Crystal & Space group & System & Method & Volume [Å^3/atom] & experiment \\
\hline
SbSe$_2$ & C2/m & - & r2SCAN & 28.9 & - \\
zinc-blende BeTe & - & - & SCAN & 22.5 & - \\
CsCu2Sb2 & C2/m & no spin & r2SCAN & 28.4 & - \\
CoGaSn & Pnma & - & r2SCAN & 16.7 & - \\
hexagonal CsCdBr$_3$ & - & - & r²SCAN+U & 35.3 & CsCdBr3 (P63mc): volume 34.87 Å³/atom (293 K, diffraction) \\
BeSiP2 & I-42d & - & r²SCAN+rVV10 & 16.6 & - \\
Cr$_3$Ir$_7$ & C2/m & - & r2SCAN & 13.8 & - \\
ThPS & P4/nmm & - & r2SCAN & 21.6 & - \\
Ba$_4$Si$_3$Br$_2$ & P2$_1$/m & - & r²SCAN+rVV10 & 33.8 & Ba4Si3Br2 (P21/c): volume 31.82 Å³/atom (diffraction) \\
GdFe$_2$ & Fd$\bar{3}$m & - & PBEsol & 15.0 & - \\
Zr5GaSb3 & P63/mcm & - & r2SCAN & 21.1 & - \\
GeTe$_2$ & P$\bar{3}$m1 & - & r²SCAN+rVV10 & 27.1 & - \\
scheelite-type BaMoO4 & I41/a & - & r2SCAN & 16.8 & volume 16.67 Å³/atom (298 K, diffraction) \\
Ag$_2$MgGeS$_4$ & Pmn2$_1$ & - & r²SCAN+rVV10 & 22.0 & - \\
Ba$_3$Zn$_8$ & Immm & - & r2SCAN & 25.3 & - \\
Tm$_3$Zr & P6$_3$/mmc & - & r2SCAN & 28.2 & - \\
La$_2$PtZn & P2$_1$/m & - & revTPSS & 25.5 & - \\
augelite Al$_2$(PO$_4$)(OH)$_3$ & - & - & r2SCAN & 9.5 & - \\
kyanite (Al2SiO5) & P-1 & - & r2SCAN & 9.2 & volume 9.13 Å³/atom (diffraction) \\
Cu$_4$MnSe$_4$ & I$\bar{4}$2m & - & HSEsol & 19.1 & - \\
MnAl$_3$ & P4$_2$/mnm & - & r2SCAN & 16.2 & - \\
Y$_5$Au$_2$ & C2/c & - & r2SCAN & 28.3 & - \\
SrZrSe$_3$ & Pnma & - & HSE06+D3 & 24.4 & - \\
Cu2HgSnTe2S2 & C2 & - & r²SCAN+rVV10 & 25.1 & - \\